Computed values

compound	symmetry	case	measured	method	result
LiO2Rh	R3m, #160	-	-	PBEsol	lowest optical phonon at the zone centre (negative if imaginary) 91.48 cm⁻¹
AlB2GaN4	Amm2, #38	-	-	DD-PBE0	calculated smallest direct gap 4.771 eV
Sr2PtSe	P4/mmm	-	-	PBEsol	bulk modulus 47 GPa
perovskite KZnF3	Pm-3m	at 15 GPa	KZnF3 (Pm-3m) at ambient pressure: volume 13.29 Å³/atom (diffraction)	optB88-vdW	volume 12 Å³ per atom